Simulation summary

crystal & space group & experiment & functional & result \\
\hline
Ba2Sn & Pnma & - & r²SCAN+rVV10 & volume 43 Å³ per atom \\
monoclinic scandium pyrogermanate (Sc$_2$Ge$_2$O$_7$) & C2/c & Sc2Ge2O7 (C2/m): refractive index 1.847 & r²SCAN, of the electrons alone, at long wavelengths & refr. index 2.063; optical anisotropy Δn 0.040 \\
orthorhombic KB$_5$C & Pnma & - & HSE06 & computed energy gap 1.9 eV \\
trigonal GaTeBr$_3$Cl$_4$ & P3 & - & r²SCAN+D4 & E$_{form}$ -0.9 eV atom⁻¹ \\
Hg2MoO4 & P2/c & - & r²SCAN+D4 & DOS effective mass of electrons m$_{de}$ 0.80 m_0; closest approach in energy of the next band to the lowest conduction band in the vicinity of the CBM 0.87 eV; smallest principal value of the conduction-band effective mass tensor 0.53 m_0; electron effective mass in the heaviest direction 1.42 m_0; vertical energy gap from the conduction band edge to the next band up 1.00 eV; DOS effective mass m$_d$* for holes 1.22 m_0 \\
PtGeSe & Pca21 & volume 18.24 Å³/atom (diffraction) & r²SCAN+rVV10 & volume 18 Å³ per atom \\
hexagonal YRhTe & P6$_3$mc & - & optB86b-vdW & ρ 8.20 g/cm³; E$_{hull}$ (compound itself excluded from the hull) 99 meV per atom; N(E$_F$) 0.15 per eV per atom \\
NaIn(CO3)2 & R-3 & - & r2SCAN & clamped-ion permittivity ε$_∞$ computed with the r2SCAN functional 2.72 \\
LiPd & R-3m & - & r2SCAN & magnetic moment per atom 0.0 μ_B/atom \\
ZrSeI2 & C2/m & - & PBE & ρ 3.39 g/cm³; E$_{hull}$ (compound itself excluded from the hull) 181 meV per atom; atomization energy per atom 3.78 eV atom⁻¹ \\
orthorhombic tellurium dioxide (TeO$_2$) & P2$_1$2$_1$2$_1$ & - & r²SCAN+D4 & minimum optical phonon frequency at q = 0 55 1/cm; frequency of the highest optical mode at the Γ point (LO–TO splitting included) 820 1/cm; smallest principal static dielectric constant 11.59 \\
La4Ge3 & I-43d & - & r2SCAN & volume 30 Å³ per atom \\
hexagonal CaAl$_2$P$_2$ & P6$_3$/mmc & - & DD-RSH-CAM & computed excess of the smallest direct bandgap over the fundamental bandgap at the DD-RSH-CAM level 1.60 eV \\
LiLuC & F-43m & - & r²SCAN+D4 & computed energy gap 1.1 eV \\
CsAuIBr2 & I4/mmm & - & r²SCAN+rVV10 & separation ΔE between the top valence band and the next lower band at the hole band edge 0.52 eV; closest approach in energy of the next band to the lowest conduction band in the vicinity of the CBM 2.34 eV; closest approach in energy of the top valence band to the next lower band around the VBM 0.39 eV; average effective mass of the heavier carrier 0.24 m_0 \\
cubic LuScPtAu & F$\bar{4}$3m & - & r2SCAN & ρ 12.97 g/cm³; E$_{hull}$ (compound itself excluded from the hull) 43 meV per atom; atomization energy per atom 5.45 eV atom⁻¹; N(E$_F$) 0.60 per eV per atom \\